In the lab, bulk SiO2 (α-quartz, P3121) shows a band gap of 8.9 eV. According to HSE06@PBE, the (110) face of SiO2 (silica) in C2221 (4.4 Å thick) has a calculated bandgap energy of 7.47 eV. At the DFT (PBEsol) level, the (11-20) face of Sn2Pb3Si3 (tin lead silicide) in P3m1 (4.4 Å thick) shows a calculated bandgap energy of 0.00 eV. At the DFT (r2SCAN) level, the (110) face of zinc-blende SnGe (10.8-Å-thick slab passivated with hydrogen) shows a calculated bandgap energy of 0.78 eV. At the DFT (PBEsol) level, a (110)-oriented slab of CuZnO2 (copper zinc oxide) (t_film ≈ 8 Å, surface ∥ parent {110}_tet, Mg replacing the outermost Cu) shows a calculated bandgap energy of 0.53 eV. At the HSE06@PBE level, In2GaAl3P2N4 in P1 shows a calculated bandgap energy of 2.29 eV. At the revPBE+D3(BJ) level, a 2D sheet of PbSnO2 (lead tin oxide) in P4/nmm (5L) shows a calculated bandgap energy of 0.70 eV. In the lab, ZrO2 (P21/c) shows a band gap of 5.5 eV. At the DFT (PBEsol) level, anatase-type zirconia shows a calculated bandgap energy of 3.90 eV. At the PBEsol+D3 level, Cs5AgSeS2 in Cm shows a calculated bandgap energy of 0.80 eV. According to HSE06@PBE, GaCl3 in C2/m has a calculated bandgap energy of 4.86 eV. Measurements on bulk LiGaO2 (Pna21) find a band gap of 5.2 eV. According to HSE06@PBE, the (11-20) face of α-lithium gallate (8.7 Å thick) has a calculated bandgap energy of 4.29 eV. According to r2SCAN+rVV10, the (101) surface of La2Pd2Cd in P4/mbm (5.3 Å film) has a calculated bandgap energy of 0.00 eV. According to HSE03, the (0001) face of YbMg2Sb2 (ytterbium magnesium antimonide) in P-3m1 (14.8 Å thick) (remark: 4f levels left out) has a calculated bandgap energy of 1.53 eV. At the GLLB-SC level, a 2D sheet of Sn2SSe in Amm2 (4L) shows a calculated bandgap energy of 0.98 eV. At the AM05 level, a (110) film of TiFe (about 12 Å thick, with Cr for the outermost Fe) shows a calculated bandgap energy of 0.00 eV. According to r2SCAN+D3(BJ), Hg2TeO4 in P2/c has a calculated bandgap energy of 0.77 eV. As measured, bulk Al2O3 (θ, C2/m) has a band gap of 7.4 eV. At the DFT (PBEsol) level, the (001) face of theta-alumina in C2/m (10.9 Å thick) shows a calculated bandgap energy of 2.89 eV. According to RPBE, the (110) face of TiSiO4 (titanium orthosilicate) in I41md (8.8 Å thick) has a calculated bandgap energy of 2.32 eV. Measurements on Mg0.5Zn0.5O (alloy) find a band gap of 4.5 eV (film, metastable solid solution). At the DFT (PBEsol) level, the (11-20) face of MgZnO2 (magnesium zinc oxide) in R3m (8.2 Å thick) shows a calculated bandgap energy of 1.79 eV. Experimentally, AgIO3 (Pca21) has a band gap of 3.4 eV (approximate value). At the DFT (PBE) level, AgIO3 in P63 shows a calculated bandgap energy of 2.26 eV. According to DFT (PBE), a 2D sheet of SnGeSe2 in Pmc21 (1-layer slab) has a calculated bandgap energy of 1.09 eV. At the DFT (PBE) level, ZrSnTe4 (zirconium tin telluride) in P2/m shows a calculated bandgap energy of 0.00 eV. Experiment gives AgGa0.5In0.5Se2 (alloy, I-42d) a band gap of 1.4 eV (optical transmission edge). According to r2SCAN+rVV10, Ag2InGaSe4 (silver indium gallium selenide) in I-4 has a calculated bandgap energy of 0.58 eV. According to revPBE+D3(BJ), a 2D sheet of SnGeSSe3 in Cm (4L) has a calculated bandgap energy of 0.21 eV. According to DFT (PBE), FePt2Ag in C2/m has a calculated bandgap energy of 0.00 eV.